Benchmark for C5H11NO (P21/c)

Volume: calculated: r²SCAN+rVV10 7.93 Å³/atom | measured: 8.53 Å³/atom (150 K, diffraction)